formula  space group  case  method  remark  result  experiment
Fe2Co2Al  R-3m  elements: metals  r2SCAN meta-GGA  -  energy of the cheapest swap of two unlike atoms -0.10 eV  -
huttonite (thorium orthosilicate)  -  -  r2SCAN+rVV10  -  density 7.28 g/cm³; energy above competing phases -16 meV/atom; cohesive energy 7.43 eV/atom  density = 7.18 g/cm³ (huttonite, synthetic, X-ray density)
Sr3Sn2O7  Cmcm, orthorhombic  -  r2SCAN meta-GGA  no self-trapped carrier was found  electron self-trapping energy 0.00 eV; self-trapping energy of an electron on a metal or metalloid 0.00 eV  -
Ir3Si5  P21/c  Fe on Ir's site  the study of a defect (r2SCAN, against HSE06's band edges)  -  defect's formation energy in mid-gap, under the growth that favours it 0.13 eV  -
rocksalt strontia  Fm-3m, cubic  -  HSE06 hybrid DFT  or more  least vertical distance from the electrons' band to the next, near its edge, in HSE06 3 eV  -
Mo4Ni2C  Fd-3m  -  r2SCAN meta-GGA  -  theoretical band gap 0.00 eV  -
Ce3FeC3  P63/m  -  r2SCAN meta-GGA  -  formation energy -0.22 eV per atom  -
ScInTe3  R3m, rhombohedral  -  r2SCAN+rVV10  -  shear modulus 17 GPa; Young's modulus 42 GPa  -
CdI2-type silicon disulfide  -  -  optB86b-vdW  -  density 2.79 g/cm³; energy above competing phases 55 meV/atom  SiS2 (Ibam): density = 2020 kg/m³ (298 K)
monoclinic bismuth scandate  -  interstitial Ni  r2SCAN, against HSE06's band edges  -  defect's donor level, below the conduction-band bottom 0.78 eV; defect's acceptor level, above the valence-band top 3.40 eV; defect's deepest level, from the nearer band edge 1.84 eV  -
PrAsTe  Pnma, orthorhombic  -  r2SCAN+rVV10  -  volume 27.6 Å³ per atom  volume = 26.90 Å³/atom (153 K, diffraction)
Cs16Ag7Nd8VBr48  I4/mmm, tetragonal  -  HSEsol  -  density 4.57 g/cm³; energy above competing phases 55 meV/atom  -
high-temperature tetragonal niobyl phosphate  -  -  r2SCAN meta-GGA  -  depth of the self-trapped hole's level 1.48 eV; hole self-trapping energy 0.419 eV  -
ScVGe  I4/mmm, tetragonal  -  r2SCAN meta-GGA  -  surface energy of the lowest termination of the easiest face 0.96 J/m²; work function of the lowest termination of the easiest face 3.08 eV  -
Sc2Pt3Si5  Ibam, orthorhombic  (101) facet  PET-MAD, on structures that it relaxed and DFT didn't  on (101), with the saddle 0.61 eV below the gas  barrier to splitting gaseous H2S by a learned potential, which relaxed the structures 0.00 eV  -
In2Ge2O7  Fd-3m  -  HSE06 hybrid DFT  -  theoretical band gap 3.14 eV  In2Ge2O7 (C2/m): band gap = 4.43 eV
double perovskite barium indium tantalate  -  (210) facet  r2SCAN meta-GGA  -  surface energy 1.38 J/m²  -
Sr4Mg3Al5  P6_3/mmc, hexagonal  (0001) facet  RPBE  -  adsorption energy of H by RPBE -0.18 eV  -
SrGe4O9  C2, monoclinic  -  r2SCAN meta-GGA  -  theoretical band gap 3.85 eV  -
Rb3Mo15Se17  P63/m  -  r2SCAN meta-GGA  -  shear modulus 16 GPa; Young's modulus 41 GPa  -
SiNCl  Pca21  (010) surface  r2SCAN meta-GGA  -  surface energy 0.03 J/m²  -
Ti4OsBi2  I4/mcm, tetragonal  -  DFT (PBEsol)  -  theoretical band gap 0.00 eV  -
zinc oxysulfate  P2_1/m, monoclinic  (010) facet  r2SCAN+rVV10  -  surface energy 0.72 J/m²  -
Ni5Pt2  C2/m, monoclinic  (001) facet  r2SCAN meta-GGA  -  surface energy 2.28 J/m²  -
Sc5ZrN4  C2/m, monoclinic  (100) facet  r2SCAN meta-GGA  -  adsorption energy of whole NH3 in r2SCAN -0.76 eV  -
FeAl6  Cmcm  -  revTPSS  -  formation energy -0.18 eV per atom  -
orthorhombic Ag3Sn  -  (100) facet  DFT (PBEsol)  -  work function 4.60 eV  -
LiY(SO4)2  I-4  -  r2SCAN meta-GGA  -  formation energy -2.17 eV per atom  -
Zr3GeC  Cmcm  (130) surface  r2SCAN meta-GGA  -  work function 3.92 eV  -
Ca2SiO4  Imma  -  HSE06 hybrid DFT  -  theoretical band gap 5.64 eV  -
defect chalcopyrite manganese gallium selenide  -  gap: G0W0, wavelength: 589, thickness: 500  r2SCAN meta-GGA  -  theoretical Kane energy of the transition across the least direct gap 1.81 eV  -
alpha-zinc metaphosphate  -  -  a hybrid's calculation of manganese's light (HSE06 ΔSCF on r2SCAN+U's structure, scaled to measurement)  -  energy of Mn²⁺'s emission 1.991 eV  -